DFT results

Compound & Symmetry & measured & Theory & Remark & Result \\
\hline
ZrH2Si2O5 & C2 & - & hybrid DFT (HSE06) & - & calculated band gap 6.87 eV \\
rubidium sodium manganese phosphide (RbNaMn$_2$P$_2$) & P4/nmm, tetragonal & - & DFT (r2SCAN) & - & magnetic moment 0.00 μB per atom \\
lithium beryllium carbide (Li$_2$BeC) & P4/nmm, tetragonal & - & DFT (r2SCAN) & - & calculated least direct gap 3.63 eV \\
BP3N6 & P-1 & - & DFT (PBE) & - & magnetic moment 0.00 μB per atom \\
CCr$_2$Si$_2$U & P4/mmm, tetragonal & - & DFT (r2SCAN) & - & volume 13.6 Å³ per atom \\
potassium manganese oxide (K$_2$MnO$_3$) & Cmcm, orthorhombic & - & r2SCAN+U & - & calculated least direct gap 2.73 eV \\
Hf$_3$Rh$_5$ intermetallic & Pbam, orthorhombic & volume = 15.90 Å³/atom (diffraction) & DFT (r2SCAN) & - & volume 16.1 Å³ per atom \\
Mg$_4$P$_2$Te & R3m, rhombohedral & - & hybrid DFT (HSE06) & - & volume 23.3 Å³ per atom \\
PtClF & P21 & - & r2SCAN+rVV10 & - & density 7.49 g/cm³; energy above competing phases 51 meV/atom; cohesive energy 3.64 eV/atom \\
TiNiGe & P63mc & - & DFT (r2SCAN) & - & magnetic moment 0.00 μB per atom \\
indium iodide (InI) & Cmcm, orthorhombic & - & hybrid DFT (HSE06) & - & calculated band gap 1.41 eV \\
potassium cobalt oxide (KCoO$_2$) & R-3c, rhombohedral & - & r2SCAN+U & the magnetic order is undecided & magnetic moment 0.33 μB per atom \\